formula & space group & system & functional & remark & result & measured \\
\hline
orthorhombic ZnHgSSe & Pmm2 & (001) plane strained biaxially by +3% & Stillinger-Weber (force field) & - & strain-induced change in total energy 11.36 meV per atom; mean in-plane stress (negative in compression) 2.507 GPa & - \\
orthorhombic terbium nickel boride Tb$_3$Ni$_8$B$_6$ & Fmmm & - & GGA-PBE & 4f levels left out & calculated k-mesh bandgap (can be wider than the actual bandgap, values under 0.1 eV given as 0) 0.00 eV & - \\
Sc2Ru3Fe3C2 & P-4m2 & - & r²SCAN & - & DOS within ~0.2 eV of E$_F$ 0.745 states/eV per atom; spin polarization P close to the Fermi level -29.77 %; highest spin magnetic moment among all atomic sites 2.277 Bohr magnetons & - \\
tetragonal indium gallium selenide In$_3$GaSe$_4$ & I-42m & - & GGA-PBEsol & without LO-TO splitting & highest Γ-point phonon frequency 248 cm⁻¹ & - \\
rhombohedral ZnAl$_2$P$_2$I$_2$ & R3m & - & rev-vdW-DF2 & - & calculated bandgap energy 0.00 eV & - \\
tetragonal lithium lead titanium oxide Li$_2$PbTiO$_4$ & I-4m2 & P = 6 GPa & GGA-PBE & - & a-axis lattice constant 4.084 angstrom; c lattice constant 11.58 angstrom; crystallographic density D$_x$ 5.726 g/cc; average nearest-neighbor distance 2.058 angstrom; minimum first-shell distance around Ti 1.942 angstrom; longest Ti–X distance (X = first-shell neighbor) 2.043 angstrom & - \\
cubic intermetallic WRuAgAl & F-43m & using the TaRuAgAl cell parameters & GGA-PBE & - & average nearest-neighbor distance 2.750 angstrom; mean bond length between the W site and its 8 nearest neighbours 2.750 angstrom & - \\
Sn$_2$S$_3$Se & - & ultrathin sheet & HSE06@PBE & doubtful & ionization potential 6.72 eV & - \\
tetragonal cobalt nickel silicide CoNi$_3$Si$_8$ & P4/mmm & (001) biaxial strain, ε$_∥$ = +2%, ε$_⊥$ = 0 & GFN1-xTB (tight binding) & - & strain-induced change in total energy 8.555 meV per atom; mean in-plane stress (negative in compression) 4.302 GPa & - \\
tetragonal cobalt nickel germanide CoNi$_2$Ge$_6$ & I4/mmm & - & r²SCAN & - & DOS within ~0.2 eV of E$_F$ 0.358 states/eV per atom & - \\
orthorhombic sodium lithium manganese oxide NaLiMn$_4$O$_8$ & Pmmn & - & PBE+U & - & highest spin magnetic moment among all atomic sites 3.880 Bohr magnetons & - \\
LiNi & Pm-3m & - & WC & - & volume 10.5 Å³ per atom & - \\
orthorhombic gallium indium arsenide GaIn$_5$As$_6$ & Pmm2 & - & GGA-PBEsol & - & calculated bandgap energy 0.00 eV & - \\
CdZnSSe & P3m1 & +1.5% biaxial strain in the (0001) plane & GGA-PBEsol & - & volume 24.0 Å³ per atom & - \\
orthorhombic hafnium niobium oxide HfNb$_3$O$_8$ & C222 & - & r²SCAN & - & volume 12.5 Å³ per atom & - \\
orthorhombic PdSeS & Pca2$_1$ & (001) plane strained biaxially by +1% & rev-vdW-DF2 & - & volume 20.1 Å³ per atom & - \\
orthorhombic hafnium zirconium oxide HfZr$_3$O$_8$ & C222 & - & r²SCAN & - & ΔE$_f$ -3.79 eV/atom & - \\
L1₂-ordered AgPt$_3$ & - & - & EAM (force field) & - & Hill-averaged shear modulus G$_H$ 64.89 GPa; VRH Young's modulus 179.6 GPa; stiffness matrix element C11 316.7 GPa; stiffness matrix element C12 228.3 GPa; stiffness matrix element C44 83.93 GPa & - \\
rhombohedral lanthanum silver oxide LaAgO$_2$ & R-3m & - & DFT-LDA & - & volume 18.7 Å³ per atom & - \\
rhombohedral iron aluminum oxide FeAlO$_3$ & R32 & - & rigid-ion Morse (force field) & not the ground state & volume 8.9 Å³ per atom & FeAlO3 (Pna21): volume 9.85 Å³/atom (298 K, diffraction) \\
monoclinic intermetallic NiCu$_5$ & C2/m & (001) biaxial strain, ε$_∥$ = -2.25%, ε$_⊥$ = 0 & GGA-PBEsol & - & DOS within ~0.2 eV of E$_F$ 0.399 states/eV per atom; strain-induced change in total energy 16.87 meV per atom; mean in-plane stress (negative in compression) -11.00 GPa & - \\
Nb5MoC3As3 & P3m1 & - & r²SCAN & - & ΔE$_f$ -0.47 eV/atom & - \\
cubic vanadium titanium silicide VTiSi & F-43m & - & GGA-PBEsol & doubtful: the cell is unstable against strain in DFT & stiffness matrix element C11 79.75 GPa; stiffness matrix element C12 113.1 GPa; stiffness matrix element C44 2.74 GPa & - \\
rhombohedral Zn$_5$S$_4$Se & R3m & - & Stillinger-Weber (force field) & - & stiffness matrix element C44 25.33 GPa & - \\
tin magnesium oxide Sn$_3$MgO$_4$ & - & ultrathin sheet & HSE & - & calculated bandgap energy 3.51 eV & - \\
cubic FeN (iron mononitride) & Fm-3m & using the VN cell parameters & r²SCAN & - & magnetic moment per atom 1.75 μB per atom & - \\
B2 AlRu & Pm-3m & - & GGA-PBE & - & stiffness matrix element C44 124.3 GPa; Poisson's ratio from the Hill-averaged bulk and shear moduli 0.276; polycrystalline longitudinal sound velocity 6.663 km/s; polycrystalline shear wave velocity 3.706 km/s; θ$_D$ from elastic constants 515.4 K & Poisson's ratio 0.28 (polycrystal, experimental column of Table 8) \\
α-germanium nitride & - & (0001) plane strained biaxially by -0.8% & GGA-PBEsol & - & a-axis lattice constant 8.164 angstrom; c lattice constant 5.984 angstrom; crystallographic density D$_x$ 5.268 g/cc; average nearest-neighbor distance 1.831 angstrom; minimum first-shell distance around N 1.825 angstrom; longest N–X distance (X = first-shell neighbor) 1.848 angstrom & unstrained Ge3N4 (α, P31c): a = 8.202, c = 5.941 Å, density 5.25 g/cm³ \\
orthorhombic niobium tungsten molybdenum sulfide Nb$_2$WMoS$_8$ & Pmm2 & - & PBE+D3(BJ) & - & longest S–X distance (X = first-shell neighbor) 2.465 angstrom & - \\
hexagonal molybdenum phosphide & - & (0001) plane strained biaxially by -1.2% & GGA-PBE & - & volume 14.3 Å³ per atom & unstrained MoP (P-6m2): volume 14.35 Å³/atom (diffraction) \\
orthorhombic cobalt cadmium nitride Co$_2$Cd$_2$N & Cmmm & - & PET-OMat-S (machine-learned potential) & not the ground state & θ$_D$ from elastic constants 237.9 K & - \\
R-niobium(V) oxide & C2/m & +1.5% axial strain in the [010] direction & GGA-PBEsol & - & volume 14.0 Å³ per atom & unstrained Nb2O5 (C2/m): volume 14.64 Å³/atom (diffraction) \\